Within DFT-r2SCAN, YTh2CN2 [P-3m1] is found to have a magnetic moment per atom of 0.0 μ_B/atom.

The (001) surface of Hf2Ta6C6N3 [C2/m] was studied in DFT-r2SCAN, where its surface energy per unit area equals 1.3 J/m2.

Within DFT-r2SCAN, the (20-1) face of NbV5C3 [C2/m] is found to have a surface energy per unit area of 3.0 J/m2.

(H3O)8NiSn3Cl24·32H2O [P-1] was studied in DFT-HSE06, where its theoretical bandgap energy equals 1.6 eV.

MgWN2 [R3m] was studied in r2SCAN+rVV10, where its rigidity modulus equals 206 GPa and its Young's modulus (Y) equals 497 GPa.

Within DFT-r2SCAN, CaGa2Te4 [I-4] is found to have a D_calc of 4.77 g/cm^3, a ΔE vs. competing phases of 70 meV per atom and an E_coh per atom of 3.18 eV atom⁻¹.

Within DFT-r2SCAN, the (010) face of Cr7Nb5O24 [Cmm2] is found to have a surface energy per unit area of 1.0 J/m2.

Experiment gives Nb3Al (Pm-3n) a band gap of 0 eV (a metal, no gap). Within DFT-r2SCAN, A15 Nb3Al is found to have a theoretical bandgap energy of 0.0 eV.

Within DFT-r2SCAN, Hf2ZrSn2N2 [P63/mmc] is found to have a D_calc of 10.17 g/cm^3, a ΔE vs. competing phases of 196 meV per atom, an E_coh per atom of 6.02 eV atom⁻¹ and a total density of states (TDOS) at EF of 0.39 per eV per atom.

Within DFT-r2SCAN, AlTaO4 [P42/n] is found to have a weighted surface energy γ̄ (Wulff shape) of 0.55 J/m2, an area fraction of the dominant facet family in the Wulff shape of 45 %, an equilibrium crystal shape (ECS) flatness of 1, an elongation of the crystal's equilibrium form of 2.61, a sphericity (Wulff construction) of 0.84 and a formation energy of a 5 nm nanoparticle of -2.985 eV atom⁻¹.

YZr3ON3 [Pm-3m] was studied in DFT-r2SCAN, where its formation energy per atom equals -2.0 eV atom⁻¹.

CrB [Cmcm] was studied in DFT-r2SCAN, where its magnetic moment per atom equals 0.0 μ_B/atom.

Within DFT-r2SCAN, the (110) face of CoSbSe [Pmn21] is found to have a r2SCAN molecular adsorption energy of H2 of -0.39 eV.

AgMgAsS3 [P213] was studied in DFT-r2SCAN, where its D_calc equals 3.77 g/cm^3, its ΔE vs. competing phases equals 59 meV per atom and its E_coh per atom equals 3.34 eV atom⁻¹.

Within r2SCAN+rVV10, GdBi17Te17Se18S [P1] (remark: the magnetic order is undecided) is found to have a maximum magnetic moment on an individual atom of 7.00 μB, a volume magnetization μ0M of 0.05 T and a FM stabilisation energy against the most favourable competing order of 0.0 meV per magnetic atom.

Within DFT-r2SCAN, the (010) surface of Hf3O [Cmmm] is found to have a surface energy per unit area of 1.9 J/m2.